Simulation summary

According to DFT-HSE06, caesium auride oxide (Cs₃AuO) in Pnma has a calculated band gap of 1.06 eV. According to r²SCAN+rVV10, AgBaLuTe₃ in Cmcm has a ρ of 7.10 g/cm^3, an energy above the lowest-energy combination of other phases of -17 meV atom⁻¹ and a cohesive energy E_c of 4.34 eV/atom. According to DFT-HSE06, KCdAlP2 in P2/m has a calculated band gap of 1.90 eV. According to DFT-r2SCAN, Li₂NOY in P3m1 has a net spin moment of 0.00 μB per atom. According to DFT-r2SCAN, a SSc₂Se₂(0 1 0) slab in C2/m has an E_surf of 0.47 J/m^2. According to DFT-HSE06, BeSiSr in P6₃/mmc has a calculated band gap of 0.00 eV. According to r²SCAN+rVV10, a neutral Bi monovacancy in sodium bismuth disulfide (NaBiS₂) in R-3m has a change in net magnetic moment per vacancy of 1 μ_B. According to DFT-r2SCAN, In₂Na₃O₁₂V₃ in Ia-3d has a mean atomic volume of 12.7 Å^3/atom. At the r²SCAN with independent particles and HSE06's gap level, As₈Ga₃₂NP₂₃ in P-42m (gap: HSE06, wavelength: 589, thickness: 500) shows a difference in optical absorption threshold between polarizations of 0.22 eV, an α at λ = 589 nm of 1.13 per μm, a maximum theoretical power conversion efficiency (PCE) of a solar absorber layer 500 nm thick of 21.9 % and an ion-clamped dielectric constant within the independent-particle approximation (IPA) of 9.20. According to DFT-r2SCAN, thorium diphosphate (ThP₂O₇) in P1 has a heat of formation of -2.97 eV/atom. At the r²SCAN+rVV10 level, a Bi₆InMg₈(0001) slab in R-3 shows a WF of 4.31 eV. According to BEEF-vdW, on RPBE's structures, a Cu₂IrZn(1 1 1) slab in P4/mmm has an O adsorption energy (BEEF-vdW) of 0.41 eV, an E_ads of CO (BEEF-vdW) of -2.33 eV and an oxygen adsorption energy minus CO adsorption energy calculated with the BEEF-vdW functional of 2.74 eV. According to r²SCAN+rVV10, In₃Te₂ in R-3m has a ρ of 6.48 g/cm^3, an energy above the lowest-energy combination of other phases of 38 meV atom⁻¹, a cohesive energy E_c of 2.90 eV/atom and a density of states at the Fermi level of 0.29 per eV per atom. According to DFT-r2SCAN, ClFe₂Th₂ in P6₃/mmc (remark: the magnetic order is undecided) has a net spin moment of 0.00 μB per atom. According to DFT-r2SCAN, Dy5Mo(BO3)6 in P-1 has a heat of formation of -3.15 eV/atom. At the DFT-r2SCAN level, a C₄ScTi₃(01-18) slab in R-3m shows an E_surf of 1.69 J/m^2. At the r²SCAN+rVV10 level, a Ge₆NiSc₂(1 1 1) slab in Cmce (no spin) shows an E_surf of 1.40 J/m^2. At the the study of adsorption in HSE06+D4 (starting from r²SCAN's structures) level, a B₃GaHfTa(0 1 0) slab in Cmcm shows an adsorption energy E_ads of CO calculated using HSE06 with the D4 dispersion correction of -0.63 eV. At the DFT-r2SCAN level, Mg₇Sc₂ in R3m shows a net spin moment of 0.00 μB per atom. According to DFT-HSE06, Ti3O3N2 in C2/c has a heat of formation of -2.40 eV/atom. According to DFT-r2SCAN, the (210) surface of FeCo2Zn in Fm-3m has an E_surf of 2.23 J/m^2. At the DFT-r2SCAN level, a Hf₂Ir₂Rh₅Sb₇Ta₄(1 -1 0) slab in P1 (remark: may be polar) shows an E_surf of 1.77 J/m^2. According to DFT-r2SCAN, B₆Cs₂H₆ in Fm-3m has a mean atomic volume of 15.7 Å^3/atom. In the lab, it shows a volume of 15.62 Å³/atom (diffraction). According to DFT-r2SCAN, BN₂Nd in R-3c has a mean atomic volume of 12.3 Å^3/atom. At the r²SCAN+rVV10 level, a Bi₂LiNaSe₂Te₂(0001) slab in R-3m shows an E_surf of 0.36 J/m^2. According to DFT-r2SCAN, ilmenite-type NaNbO3 in R-3 has a ρ of 4.25 g/cm^3, an energy above the lowest-energy combination of other phases of -49 meV atom⁻¹ and a cohesive energy E_c of 5.95 eV/atom. Measurements on NaNbO3 (orthorhombic, Pbcm) find a density of 4.55 g/cm³. According to r²SCAN+rVV10, Nb₂S₄SnTl in P-3m1 has a net spin moment of 0.00 μB per atom. At the r²SCAN+D4 level, a GeSe₃Si(2 1 0) slab in P2₁/c (remark: perhaps lowered by a distortion) shows an E_surf of 0.20 J/m^2. At the DFT-r2SCAN level, Mn8SnC4 in I4/m shows a net spin moment of 1.61 μB per atom. At the a learned potential (on structures that it relaxed and DFT didn't) level, O₅SiV₂ in P-1 (ion: Cu, by: interstitial, directions: 1) shows a MLIP migration barrier of interstitial Cu along the lowest-energy path of 1.05 eV. At the r²SCAN+U level, WO3 in P6mm shows a heat of formation of -2.18 eV/atom. When WO3 (monoclinic, P21/c) is measured, the formation enthalpy is -842.7 kJ/mol (298 K). At the DFT-r2SCAN level, Ni₄O₁₆VW₃ in C2 shows a G of 76 GPa and a modulus of elasticity in tension of 200 GPa.